Calculated properties

compound & space group & case & method & result & experimental value \\
\hline
HfO$_{2}$ & I4$_{1}$/amd, No. 141 & in the TiO$_{2}$ lattice & HSE06 & calculated band-gap energy 6.14 eV & unstrained HfO2 (phase not stated): band gap = 5.8 eV (approximate value) \\
hexagonal La2O3 & P-3m1 & at 6 GPa & vdW-DF-cx & volume per atom 15.4 Å³ per atom & La2O3 (Ia-3) at ambient pressure: volume = 18.62 Å³/atom (diffraction) \\
MgLiAs & F-43m, No. 216 & - & PBEsol+D3 & volume per atom 19.2 Å³ per atom & - \\
AlBN$_{2}$ & R3m, No. 160 & +1% uniaxial deformation along [0001] & LDA & volume per atom 8.1 Å³ per atom & - \\
rock-salt KCl & Fm-3m, No. 225 & - & PBE+D3(BJ) & ν$_{VRH}$ 0.270; v$_{L}$ (polycrystal) 4.011 km s⁻¹; polycrystalline transverse sound velocity 2.251 km s⁻¹; Debye temperature (elastic) 237.3 K & Poisson's ratio = 0.27 (cubic, polycrystal, 293 K), longitudinal speed of sound = 4.11 km/s (sylvite, polycrystal, pore-free evaporite rock, mean value), transverse speed of sound = 2.17 km/s (from the shear modulus and density), Debye temperature = 235 K (calorimetric, limit T to 0 K) \\
Al$_{4}$As$_{3}$P & P-43m, No. 215 & - & GFN1-xTB (tight binding) & compression modulus 69 GPa & - \\
chalcopyrite-type LiPN$_{2}$ & - & - & HSE06@PBE & calculated band-gap energy 5.10 eV & - \\
ZrSi & Pnma, No. 62 & in the TiSi lattice & GGA-PBEsol & calculated band-gap energy 0.00 eV & unstrained ZrSi (phase not stated): band gap = 0 eV (metallic, no gap) \\